With HSE06, we obtain for Ti₂Pt₃Cu₃ (101̄0) (R32, rhombohedral) (t_film = 4.0 Å) an average DOS within approximately ±0.2 eV of the Fermi level of 0.546 states/eV per atom.

With r2SCAN+D3(BJ), we obtain for a neutral missing Sb atom (v_Sb) (site 1 of 2) in In₃NPSb (Cm, monoclinic) (cell size N_atoms = 36) an average DOS within approximately ±0.4 eV of the Fermi level of 0.096 states/eV per atom.

With rev-vdW-DF2, we obtain for substitutional Nb on the Ta site (Nb_Ta) in CrB-type tantalum monoboride (25% Nb-doped) an average DOS within approximately ±0.4 eV of the Fermi level of 0.224 states/eV per atom.

Calculations on Sr₂Au₄AgSn₃ (P4̄m2, tetragonal) with WC yield an average DOS within approximately ±0.4 eV of the Fermi level of 0.381 states/eV per atom.

Calculations on substitutional W on the vanadium site (W_V) (site 4 of 4) in V₁₅Rh (Pm3̄m, cubic) (site fraction 1/30) with PBEsol yield a substitutional energy of -0.04 eV.

Calculations on hexagonal chromium disilicide (0001) (t_film = 10.5 Å) with LDA (remark: doubtful: it includes the strain energy of another functional's geometry) yield a γ_surf of 2.23 J/m2.

Calculations on Ti₂RhPtAg₂Al₂ (P4̄m2, tetragonal) with HSE06 yield a calculated bandgap energy of 0.00 eV.

With HSE06, we obtain for a neutral In self-interstitial (Inᵢ) in InCoF₆ (R3̄, rhombohedral) (cell size N_atoms = 32) a cell spin magnetic moment of 13 μ_B and a maximum site-projected spin moment of 3.331 μ_B.

Calculations on AgPd₇Al (Imm2, orthorhombic) with r²SCAN yield a mean interatomic distance between silver and its 12 nearest neighbouring atoms of 2.795 Å.

With r²SCAN, we obtain for Pd₃Cu₂ (101) (P4/mmm, tetragonal) (t_film = 10.8 Å) a γ_surf of 1.77 J/m2.

Calculations on MgPt₂In (100) (I4/mmm, tetragonal) (t_film = 10.4 Å) with r2SCAN+rVV10 yield an average DOS within approximately ±0.2 eV of the Fermi level of 0.386 states/eV per atom.

Experiment gives MgGeO3 (Pbca) an optical gap of 5.68 eV (polycrystal, 295 K, diffuse reflectance). With LC-ωPBE, we obtain for post-perovskite MgGeO3 (Cmcm) a calculated largest gap near EF of 10.66 eV and a calculated energy separation between the highest filled and lowest empty states of 10.66 eV.

With r²SCAN, we obtain for a neutral Rb vacancy (site 1 of 3) in FrRb3Se2 (P-4m2) (24-atom cell) a cell spin magnetic moment of 0.997 μ_B and a maximum site-projected spin moment of 0.151 μ_B.

With SevenNet-l3i5 (machine-learned potential), we obtain for Pb2CdSn2S5 (R-3m) a C11 of 26.93 GPa, a C12 of 100.3 GPa, a C13 of 46.84 GPa, a C33 of 77.14 GPa and a C44 of -36.88 GPa.

Calculations on Y₂ScN₃ (112̄0) (P3̄m1, trigonal) (t_film = 10.0 Å) with LDA (remark: doubtful: it includes the strain energy of another functional's geometry) yield a γ_surf of 2.40 J/m2.

With EAM (force field), we obtain for the (0001) surface of Pt8Ag (P-31m) (6.8 Å film) a γ_surf of 2.30 J/m2.

Calculations on YCuSe₂ (112̄0) (P3m1, trigonal) (t_film = 8.1 Å) with N12-SX yield a calculated bandgap energy of 2.49 eV.

Calculations on substitutional Sc on the Al site (Sc_Al) in gahnite (zinc aluminate) (site fraction 1/16) with rev-vdW-DF2 (remark: doubtful: it includes the strain energy of another functional's geometry) yield a substitutional energy of -0.52 eV.

Calculations on substitutional Zn on the Mg site (Zn_Mg) in MgLaNi₂P₂ (P3̄m1, trigonal) (site fraction 1/4) with PBEsol yield a substitutional energy of 0.65 eV.

Calculations on a (101̄0)-oriented slab of Cs₂CaCdI₆ (with a thickness of about 7 Å) with r²SCAN yield an ionization energy of 5.64 eV.

With PBEsol, we obtain for Sn₂SSe₂Te (110) (Imm2, orthorhombic) (t_film = 10.9 Å) an average DOS within approximately ±0.2 eV of the Fermi level of 0.301 states/eV per atom.

With r²SCAN, we obtain for a neutral Au self-interstitial (Auᵢ) in ZrAuGe₂ (C2/m, monoclinic) (cell size N_atoms = 32) an average DOS within approximately ±0.4 eV of the Fermi level of 0.373 states/eV per atom.

Calculations on the (111) surface of WMo (Fd-3m) (3.6 Å film) with HSE06 yield a calculated bandgap energy of 0.00 eV.

Calculations on Cu₂Sn₃ (0001) (P6₃/mmc, hexagonal) (t_film = 12.6 Å) with r²SCAN yield an average DOS within approximately ±0.2 eV of the Fermi level of 0.475 states/eV per atom.

With PBEsol, we obtain for the (11-20) surface of Al2BP2As (P3m1) (5.5 Å film) a calculated bandgap energy of 0.00 eV.

With r²SCAN, we obtain for a neutral missing O atom (v_O) in HfZr₂O (Pnna, orthorhombic) (cell size N_atoms = 32) an average DOS within approximately ±0.4 eV of the Fermi level of 0.550 states/eV per atom.

Calculations on substitutional P on the Sb site (P_Sb) (site 4 of 4) in In₃AlSb₄ (R3m, rhombohedral) (site fraction 1/16) with HSE06 yield a calculated largest gap near EF of 0.542 eV and a calculated energy separation between the highest filled and lowest empty states of 0.542 eV.

Calculations on a (010) film of Ta2NbP (about 14 Å thick (on the ordered crystal's own axes), with V for the outermost Nb) with r²SCAN yield an average DOS within approximately ±0.2 eV of the Fermi level of 0.713 states/eV per atom.

Calculations on Mg₃RhAg₂ (P4/mmm, tetragonal) with r²SCAN yield an a-axis lattice constant of 3.166 Å, a lattice constant c of 10.12 Å, a ρ of 6.409 g/cm³, an average nearest-neighbor distance of 2.772 Å and a shortest interatomic distance d_min of 2.675 Å.

Calculations on a neutral missing Te atom (v_Te) (site 1 of 2) in Ge₆SSe₃Te₂ (P1, triclinic) (36-atom supercell, elemental reference states) with r²SCAN (remark: doubtful: it includes the strain energy of another functional's geometry) yield a defect formation enthalpy ΔHf of 1.69 eV.

With HSE06, we obtain for a neutral missing Ti atom (v_Ti) (site 2 of 4) in Ti₂SiMoC₄ (P3m1, trigonal) (48-atom supercell, elemental reference states) (remark: doubtful: it includes the strain energy of another functional's geometry) a defect formation enthalpy ΔHf of 6.82 eV.

Experiment gives undoped GeTe (distorted rock salt, R3m) a band gap of 0.6 eV. With r²SCAN, we obtain for substitutional Fe on the Ge site (Fe_Ge) in alpha-germanium(II) telluride (R3m, rhombohedral) (12.5% Fe-doped) (remark: doubtful: the run may have ended in a false, metastable or unconverged electronic or spin state) a calculated largest gap near EF of 0.381 eV and a calculated energy separation between the highest filled and lowest empty states of 0.000 eV.